First-principles data

wurtzite AlSb, -2.25% equibiaxial strain in (0001), other strain components zero by TASK → computed electronic band gap 2.05 eV [experiment: unstrained AlSb (F-43m): band gap = 1.63 eV (300 K, bulk)]
BeMgGe2As4 (space group I-42m) by PET-OMat-S (machine-learned potential) → E_form -0.18 eV per atom
monoclinic C2H3AgClN (space group P21/m) by HSE06+D3(BJ) → E_form -0.05 eV per atom
tetragonal Pd4CuIn3 (space group P4/mmm) by WC → computed electronic band gap 0.00 eV
rhombohedral In6WO12 (space group R-3), ε_[0001] = -3.6%, uniaxial by r2SCAN meta-GGA → static dielectric constant ε0 38.2
PbZnS2 (space group Pmn21) by HSE06+BSE → refractive index at 589 nm including excitonic effects 2.991
monoclinic TiSnSe4 (space group C2/m), -1.2% isotropic strain within the (100) plane by rVV10 (remark: without LO-TO splitting) → highest Γ-point phonon frequency 248 1/cm
cadmoselite (CdSe), -1% isotropic strain within the (10-10) plane by DFT (PBEsol) → atomic volume 27.9 Å3/atom [experiment: unstrained CdSe (P63mc): volume = 28.05 Å³/atom (diffraction)]
orthorhombic AuAlO2 (space group Pna21) by SevenNet-0 (machine-learned potential) → wavenumber of the lowest-lying optical phonon at the Brillouin zone centre (negative if imaginary) 29.50 1/cm
trigonal Pb3HgSe2Te2 (space group P3m1) by rev-vdW-DF2 → E_form -0.24 eV per atom
hexagonal LaPtP (space group P63/mmc), using the LaPtAs cell parameters by r2SCAN meta-GGA (remark: doubtful) → room-temperature resistivity 66.3 uOhm cm
orthorhombic CoCu5 (space group Cmmm) by r2SCAN meta-GGA → atomic volume 11.5 Å3/atom